Computed values

HISS predicts that Ni₂PtFe₃ (space group P3m1) (fixed Ru₃PtNi₂ cell) has a calculated band-gap energy of 0.00 eV.
DFT (r2SCAN) predicts that KAsHf₂O₆ (space group Amm2) (at 9 GPa) has an electron effective mass m* of 1.17 mₑ.
DFT (r2SCAN) gives Ga₂FeHf (space group Cmcm) a magnetic moment per atom of 0.44 μB/atom.
MACE-MPA-0 (machine-learned potential) predicts that LiPdSr₂As₂ (space group Pmmn) has a formation energy per atom of -0.95 eV/atom.
WC predicts that CuPd₃Pt₂ (space group P4/mmm) has a calculated band-gap energy of 0.00 eV.
PBEsol+D3(BJ) gives ZnAu₂SiS₂Te₂ (space group C2) (remark: doubtful: it includes the strain energy of another functional's geometry) a formation energy per atom of -0.08 eV/atom.
DFT (LDA) predicts that BeCdSe2 (space group I-42d) has a formation energy per atom of -0.66 eV/atom.
HSE06+BSE predicts that K3SeO4F (space group I4/mcm) has a binding energy E_b of the lowest-energy direct exciton of 2.596 eV, a lowest bright exciton energy of 5.321 eV and a refractive index n at 589 nm with electron-hole interaction of 1.605.
GW (G0W0 from r2SCAN) gives HfGeS₄ (space group I4₁/a) a calculated band-gap energy of 1.07 eV.
DFT-PBEsol predicts that In₅Cu₃Co₂ (space group P3m1) (at 4 GPa) has an average volume per atom of 16.3 Å³ per atom.
DFT-PBEsol gives Hg4AgCuAl2 (space group R-3m) (on the lattice of Au4AgCuAl2) a calculated band-gap energy of 0.00 eV.
DFT-PBEsol predicts that Li2ScRuO6 (space group Fm-3m) has a mass density of 3.623 g/cm³, a mean NN distance of 2.051 Å, an a of 7.770 Å and an average of the 12 shortest interatomic distances from the Li site of 2.749 Å.
AM05 predicts that Ni₄Ru₂WMoSi₁₀ (space group C2) (remark: doubtful: it includes the strain energy of another functional's geometry) has a formation energy per atom of -0.34 eV/atom.
DFT-PBEsol gives Zn₂Ni₅Cu (space group I4/mmm) (fixed CuNi₅Al₂ cell) a magnetic moment per atom of 0.13 μB/atom.
r2SCAN+rVV10 gives FeCo3 (space group I4/mmm) a formation energy per atom of -0.02 eV/atom.
MACE-MPA-0 (machine-learned potential) predicts that Co4PdNi (space group P-6m2) (remark: without LO-TO splitting) has a maximum zone-center phonon frequency (no LO-TO splitting) of 260 1/cm.
DFT (r2SCAN) predicts that RuCa₂O₄ (space group Cmce) (at 4 GPa) has an a of 12.45 Å, a unit-cell edge length b of 5.237 Å, a c of 5.238 Å, a mass density of 4.769 g/cm³, a mean NN distance of 2.055 Å and a d_min(O–first shell) of 1.920 Å.
DFT (LDA) predicts that Ga₄Mn (space group Im-3m) (biaxially strained by +2% in the (110) plane, cell otherwise fixed) (remark: not the ground state) has a DOS within ~0.2 eV of E_F of 0.575 states/eV per atom, a spin polarization near E_F of 25.11 %, a maximum local spin moment of 0.333 Bohr magnetons, a MAE per atom (> 0 for easy axis) of 0.000 meV per atom, a uniaxial magnetocrystalline anisotropy constant K_u (positive for easy axis) of 0.000 MJ/m³ and an orbital moment m_orb of the most strongly magnetic element of -0.004 Bohr magnetons. As measured, unstrained Ga4Mn (cubic PtHg4 type, Im-3m) has an ordered moment of 0.8 μB (for Mn, 1.5 K, neutron powder diffraction).
DFT-PBEsol gives TiO₂ (space group Cmc2₁) a mass density of 1.839 g/cm³, a mean NN distance of 1.802 Å, an a of 5.890 Å, a unit-cell edge length b of 10.20 Å, a c of 9.604 Å and an average of the 4 shortest interatomic distances from the Ti site of 1.802 Å. Experiment gives TiO2 (rutile, P42/mnm) a density of 4.2 g/cm³.
r2SCAN+SOC predicts that In₂Ag₂MgSr (space group P-3m1) (biaxially strained by -0.5% in the (0001) plane) has a DOS within ~0.2 eV of E_F of 0.392 states/eV per atom and a mean in-plane stress σ_∥ (positive = tensile) of -0.737 GPa.
vdW-DF-cx gives Y₄S₃O₄ (space group Amm2) a calculated band-gap energy of 2.11 eV.
r2SCAN+D3(BJ) predicts that CdRbCl₂Br (space group P4/mmm) (-1% strain applied along the [001] axis) has a calculated lowest direct bandgap of 2.797 eV.
MACE-MPA-0+D3(BJ) (machine-learned potential) predicts that ScCa₃NP₂ (space group Immm) has a lowest q = 0 optical phonon frequency ν_opt (minus sign if imaginary) of 103.1 1/cm.
DFT (r2SCAN) predicts that ZnLiGe (space group P6₃/mmc) has a DOS within ~0.2 eV of E_F of 0.212 states/eV per atom, a Hill-averaged shear modulus G_H of 29.65 GPa, a Young's modulus (Voigt–Reuss–Hill average) of 75.71 GPa, a c11 of 159.1 GPa, a c12 of 41.74 GPa and a c13 of 18.28 GPa.